{"compound": "orthorhombic LaInO3", "space_group": "Pnma", "system": "-1.2% biaxial strain in the (001) plane", "method": "PBEsol", "volume [Å3/atom]": 13.8, "expt.": "unstrained LaInO3 (Pnma): volume 13.97 Å³/atom (295 K, diffraction)"}
{"compound": "C₄H₁₂Br₆O₄Ta₂", "space_group": "#2", "method": "SevenNet-l3i5+D3(BJ) (machine-learned potential)", "remark": "doubtful: it relaxed to a cell whose proportions differ from the given one's by over 8%", "volume [Å3/atom]": 14.6, "expt.": "volume 14.38 Å³/atom (100 K, diffraction)"}
{"compound": "MgCd₃Zn₆S₁₀", "space_group": "#6", "method": "PBEsol", "volume [Å3/atom]": 21.1}
{"compound": "TiSSe", "space_group": "#5", "system": "atomic ordering with C2 symmetry", "method": "r2SCAN", "volume [Å3/atom]": 27.6}